rhombohedral K₅AuP₂ (R3̄m) was studied in MACE-MPA-0+D3(BJ) (machine-learned potential), where its cell volume per atom equals 28.2 Å^3/atom. In the lab, K5AuP2 (P63/mmc) shows a volume of 32.18 Å³/atom (diffraction). Within MACE-MPA-0 (machine-learned potential), Ti2FeIr2PdAl2 (P-4m2) is found to have a cell volume per atom of 14.1 Å^3/atom. Within PET-OMAD-S+D3(BJ) (machine-learned potential), AuCuSc2Te4 (I-42m) is found to have a cell volume per atom of 29.7 Å^3/atom. Within HSE06 hybrid DFT, Mo2Ru (I4/mmm) is found to have a cell volume per atom of 14.9 Å^3/atom. Within r2SCAN0, Al2NP (R3m) (at 5 GPa) is found to have a cell volume per atom of 14.2 Å^3/atom. Within MACE-MPA-0 (machine-learned potential), cubic ZrFeRhGa (F4̄3m) (+0.75% biaxial strain in the (001) plane) is found to have a cell volume per atom of 15.2 Å^3/atom. Within PET-MAD-S 1.6 (machine-learned potential), orthorhombic MgZnO₂ (Pmmn) (+3% biaxial strain in the (100) plane) is found to have a cell volume per atom of 9.9 Å^3/atom. Within DFT (PBEsol), tetragonal LiAg₂SbS₄ (I4̄) (+1% uniaxial strain along [110]) is found to have a cell volume per atom of 22.6 Å^3/atom. HfMnAu4 (P4/mmm) (at 4 GPa) was studied in HSE06 hybrid DFT, where its cell volume per atom equals 17.4 Å^3/atom. Within DFT (PBEsol), AgRhS2 (R-3m) is found to have a cell volume per atom of 18.8 Å^3/atom. LiYPdSi (F-43m) was studied in MS2, where its cell volume per atom equals 16.6 Å^3/atom. tetragonal NbVO₅ (P4/nmm) was studied in HSE06 hybrid DFT, where its cell volume per atom equals 13.5 Å^3/atom. trigonal MgPb₂Se₃ (P3̄m1) (+2.4% biaxial strain in the (0001) plane) was studied in r2SCAN meta-GGA, where its cell volume per atom equals 27.1 Å^3/atom. tetragonal ZrAu₂ (I4/mmm) was studied in r2SCAN+rVV10, where its cell volume per atom equals 18.6 Å^3/atom. Within optB88-vdW, tetragonal W₂B (I4/mcm) is found to have a cell volume per atom of 12.4 Å^3/atom. In experiments on W2B (I4/mcm), the volume is 12.26 Å³/atom (diffraction). Within r2SCAN meta-GGA, K2SrSnTe4 (I-42m) is found to have a cell volume per atom of 37.2 Å^3/atom. Within PET-OMat-S (machine-learned potential), In3Al2GaN6 (C2/m) is found to have a cell volume per atom of 10.9 Å^3/atom. Within BEEF-vdW, triclinic K₄NiSb₂S₈ (P1̄) is found to have a cell volume per atom of 30.5 Å^3/atom. zinc-blende AlN (-0.75% uniaxial strain along [111]) was studied in SOGGA, where its cell volume per atom equals 10.4 Å^3/atom. Experimentally, unstrained AlN (P63mc) has a volume of 10.43 Å³/atom (diffraction). Within PBEsol+D3(BJ), ZnTe (F-43m) (+0.8% uniaxial strain along [111]) is found to have a cell volume per atom of 26.9 Å^3/atom. Experimentally, unstrained ZnTe (F-43m) has a volume of 28.08 Å³/atom (diffraction). Within r2SCAN meta-GGA, cubic MgZrF₆ is found to have a cell volume per atom of 15.9 Å^3/atom. Pd10ZnHg (C2/m) was studied in vdW-DF2, where its cell volume per atom equals 17.4 Å^3/atom. monoclinic MgCd₅S₆ (Cm) (-1.2% biaxial strain in the (010) plane) was studied in PET-MAD-S 1.6+D3(BJ) (machine-learned potential), where its cell volume per atom equals 24.2 Å^3/atom. tetragonal Ag₃Au₂Zn (P4/mmm) was studied in PET-OMAD-S (machine-learned potential), where its cell volume per atom equals 16.4 Å^3/atom.